First-principles data

crystal & space group & case & functional & remark & result & experimental value \\
\hline
BeAl$_{2}$Te$_{3}$Se & P1, #1 & - & B3LYP+SOC & - & atomic volume 28.7 A^3/atom & - \\
BeZn$_{4}$Se$_{5}$ & I$\bar{4}$m2, #119 & - & PBEsol0+SOC & - & computed minimum vertical band gap 3.159 eV & - \\
In$_{3}$B$_{4}$P$_{4}$As$_{3}$ & R3m, #160 & - & PET-MAD-S 1.6 (machine-learned potential) & without LO-TO splitting & maximum zone-center phonon frequency (no LO-TO splitting) 819 cm⁻¹ & - \\
Ba$_{2}$CrSbO$_{6}$ & Fm$\bar{3}$m, #225 & - & PET-OMat-S (machine-learned potential) & - & lowest zone-center optical phonon frequency (negative if imaginary) 123.3 cm⁻¹ & - \\
Y$_{2}$SiMoO$_{8}$ & I$\bar{4}$, #82 & -1.2% biaxial strain in the (001) plane & PBEsol & without LO-TO splitting & maximum zone-center phonon frequency (no LO-TO splitting) 886 cm⁻¹ & - \\
tetragonal SiS$_{2}$ & I$\bar{4}$2d, #122 & - & PBEsol0 & - & computed E$_{gap}$ 4.83 eV & - \\
Ta$_{3}$MoAs$_{4}$ & C2, #5 & - & r2SCAN & - & ρ$_{calc}$ 11.43 g cm⁻³; mean nearest-neighbour distance 2.591 Å; unit-cell parameter a 4.849 Å; unit-cell edge length b 11.61 Å; c 4.848 Å; conventional unit-cell parameter β 90.42 ° & - \\
CsScO$_{2}$ & P6$_{3}$/mmc, #194 & - & PBEsol & - & Debye temperature Θ$_{D}$ from the average sound velocity 413.7 K & - \\
Zr$_{4}$GeC$_{2}$S & P$\bar{6}$m2, #187 & - & PET-OMat-S (machine-learned potential) & - & lowest zone-center optical phonon frequency (negative if imaginary) 86.59 cm⁻¹ & - \\
Mg2Rh6C & Fm-3m & - & PET-MAD-S 1.6 (machine-learned potential) & - & atomic volume 13.5 A^3/atom & - \\
Hf4GeSn3 & P-43m & - & r2SCAN & - & lowest zone-center optical phonon frequency (negative if imaginary) 16.34 cm⁻¹ & - \\
LaSeF & P$\bar{6}$m2, #187 & - & PBEsol & - & average electron effective mass 0.32 m₀ & - \\
Ba$_{2}$CN$_{2}$BrI & Cm, #8 & at 1.5 GPa & SOGGA & - & atomic volume 25.9 A^3/atom & - \\
FeC$_{2}$N$_{2}$S$_{2}$ & C2/m, #12 & -1.5% uniaxial strain along [100] & rVV10 & not the ground state & electronic density of states near the Fermi level (within about 0.2 eV) 0.421 states/eV per atom; spin polarization ratio near the Fermi energy -92.65 %; maximum site-projected spin moment 3.225 μ_B; elastic strain energy 1.348 meV/atom; applied uniaxial stress (σ > 0 for tension) -1.609 GPa & unstrained FeC2N2S2 (C2/m): ordered moment 4.95 μB (for Fe, 10 K, neutron powder diffraction) \\
cubic CaZrF$_{6}$ & - & - & PET-MAD-S 1.6+D3(BJ) (machine-learned potential) & - & atomic volume 19.3 A^3/atom & - \\
SiBiS$_{3}$ & P$\bar{3}$1m, #162 & - & LDA & - & B$_{0}$ 33 GPa & - \\
BaSr$_{2}$Mg$_{6}$N$_{6}$ & P$\bar{3}$1m, #162 & - & TPSS & - & computed E$_{gap}$ 1.59 eV & - \\
MgRhZn & Imma & - & r2SCAN & - & dimensionless electron–phonon coupling λ$_{el}$-ph 0.277; electronic mean free path at T = 300 K 13.43 nm & - \\
NbRuCu$_{4}$ & F$\bar{4}$3m, #216 & - & SevenNet-0 (machine-learned potential) & - & atomic volume 13.0 A^3/atom & - \\
Er$_{2}$ScInO & P4/mmm, #123 & - & r2SCAN & - & atomic volume 20.2 A^3/atom & - \\
SrAl$_{2}$Y & Fm$\bar{3}$m, #225 & - & rMS-RPBEl & - & enthalpy of formation -0.14 eV atom⁻¹ & - \\
ordered Al$_{0.75}$Ga$_{0.25}$ & Pm$\bar{3}$m, #221 & - & PET-OMAD-S (machine-learned potential) & - & polycrystalline longitudinal sound velocity 5.243 km/s; v$_{t}$ (polycrystal) 2.461 km/s; Debye temperature Θ$_{D}$ from the average sound velocity 325.1 K & - \\
NaTlSeS2 & Cc & - & LDA & doubtful & hole effective mass (harmonic mean over directions) 1.522 m₀ & - \\
GeTiO4 & Cmmm & - & PET-OMAD-S+D3(BJ) (machine-learned potential) & without LO-TO splitting & maximum zone-center phonon frequency (no LO-TO splitting) 806 cm⁻¹ & - \\